{"formula": "rhombohedral Sc3N2H3", "sg": "R-3m", "xc": "r2SCAN meta-GGA", "formation energy [eV atom⁻¹]": -1.4}
{"formula": "orthorhombic Na5InO4", "sg": "Pmmn", "case": "(101) facet", "xc": "r2SCAN meta-GGA", "remark": "on (101), nearest to O", "activation barrier Ea for H2(ads) dissociation calculated with the r2SCAN functional [eV]": 0.05, "transition-state energy ETS for dissociative adsorption of H2 (r²SCAN) [eV]": -0.15}
{"formula": "monoclinic KV6Si8O24", "sg": "C2/m", "case": "neutral oxygen vacancy (Vac_O)", "xc": "r2SCAN meta-GGA", "vacancy-induced change in total magnetic moment [μB]": 1.32}
{"formula": "orthorhombic YNiSi3", "sg": "Cmmm", "lab value": "YNiSi3 (Amm2): volume = 16.59 Å³/atom (diffraction)", "xc": "r2SCAN meta-GGA", "atomic volume [A^3/atom]": 16}
{"formula": "In4Al2S9", "sg": "P21", "xc": "r2SCAN+rVV10", "computed VBM–CBM gap [eV]": 2.6}
{"formula": "Ti9W2O24", "sg": "C222", "xc": "r2SCAN+U", "atomic volume [A^3/atom]": 12}
{"formula": "tetragonal ThHfO4", "sg": "I41/a", "xc": "HSE06 hybrid DFT", "computed VBM–CBM gap [eV]": 6.5}
{"formula": "orthorhombic ErScNi", "sg": "Pnma", "case": "(102) facet, no spin", "xc": "r2SCAN meta-GGA", "surface formation energy [J/m2]": 1.4}